HSE06 predicts that ordered ZnSe0.5S0.5 [P-4m2] has a calculated smallest direct band-gap energy E_g,dir of 2.82 eV.

HSE06 predicts that defect chalcopyrite cadmium gallium telluride [I-4] has a calculated smallest direct band-gap energy E_g,dir of 2.02 eV.

HSE06 gives KAsO3 [P-1] a calculated smallest direct band-gap energy E_g,dir of 5.37 eV.

HSE06 predicts that AgV3O8 [P2_1/m] has a calculated smallest direct band-gap energy E_g,dir of 2.11 eV.

HSE06 gives LiPmTe2 [P3m1] (remark: 4f levels left out) a calculated smallest direct band-gap energy E_g,dir of 2.69 eV and a calculated band gap in the presence of spin-orbit coupling of 1.69 eV.

HSE06 gives Ba8P5Br [I-4] a calculated smallest direct band-gap energy E_g,dir of 1.76 eV.

r2SCANh gives Mg4TiN4 [P-1] a calculated smallest direct band-gap energy E_g,dir of 3.01 eV, a ρ_calc of 3.15 g cm⁻³ and an E_compound − E_competing phases of 35 meV/atom.

HSE06 predicts that AgMgGaTe3 [Cm] has a calculated smallest direct band-gap energy E_g,dir of 1.09 eV and a calculated band gap in the presence of spin-orbit coupling of 0.97 eV.

HSE06 predicts that La4O4S3 [Amm2] has a calculated smallest direct band-gap energy E_g,dir of 3.40 eV and a calculated band gap in the presence of spin-orbit coupling of 3.40 eV.

HSE06 gives ordered InSb0.75As0.25 [P-43m] a calculated smallest direct band-gap energy E_g,dir of 0.23 eV.

HSE06 gives zirconia [C2/m] a calculated smallest direct band-gap energy E_g,dir of 6.35 eV, a ρ_calc of 4.63 g cm⁻³ and an E_compound − E_competing phases of 64 meV/atom. In experiments on ZrO2 (monoclinic, P21/c), the smallest direct gap is 5.3 eV (electron energy loss spectroscopy). In experiments on ZrO2 (phase not stated), the density is 5.7 g/cm³ (298 K).

HSE06 gives orthorhombic cadmium stannate a calculated smallest direct band-gap energy E_g,dir of 2.09 eV.

HSE06 gives Li5TaO5 [C2/m] a calculated smallest direct band-gap energy E_g,dir of 5.52 eV and a calculated band gap in the presence of spin-orbit coupling of 5.36 eV.

HSE06 predicts that cuspidine-type Nd4Al2O9 (remark: 4f levels left out) has a calculated smallest direct band-gap energy E_g,dir of 5.60 eV and a calculated band gap in the presence of spin-orbit coupling of 5.59 eV.

HSE06 predicts that ScInO3 [R-3] has a calculated smallest direct band-gap energy E_g,dir of 5.13 eV, a ρ_calc of 5.68 g cm⁻³ and an E_compound − E_competing phases of 39 meV/atom.

HSE06 gives CsK2Sc(PO4)2 [P-3m1] a calculated smallest direct band-gap energy E_g,dir of 6.28 eV.

r2SCAN+rVV10 gives MgSn2As2 [Cmc2_1] a calculated smallest direct band-gap energy E_g,dir of 0.48 eV and a calculated band gap in the presence of spin-orbit coupling of 0.07 eV.

HSE06 gives 1T-ZrSe2 [P-3m1] a calculated smallest direct band-gap energy E_g,dir of 1.80 eV. As measured, it has a smallest direct gap of 1.61 eV.

HSE06 predicts that Ti3GeO8 [C222] has a calculated smallest direct band-gap energy E_g,dir of 3.99 eV and a calculated band gap in the presence of spin-orbit coupling of 3.98 eV.

HSE06 predicts that Ag2HgSnTe2S2 [C2] has a calculated smallest direct band-gap energy E_g,dir of 0.83 eV.

r2SCAN+rVV10 predicts that half-Heusler titanium nickel tin has a calculated smallest direct band-gap energy E_g,dir of 1.38 eV.

HSE06 predicts that CaTeO3 [P21] has a calculated smallest direct band-gap energy E_g,dir of 4.72 eV, a calculated band gap in the presence of spin-orbit coupling of 4.71 eV, a ρ_calc of 4.05 g cm⁻³ and an E_compound − E_competing phases of 12 meV/atom.

r2SCAN0 gives HfB2O5 [P2_1/c] a calculated smallest direct band-gap energy E_g,dir of 7.58 eV, a ρ_calc of 6.96 g cm⁻³ and an E_compound − E_competing phases of -35 meV/atom.

r²SCAN gives ordered AlSb0.75As0.25 [I-42m] a calculated smallest direct band-gap energy E_g,dir of 1.42 eV.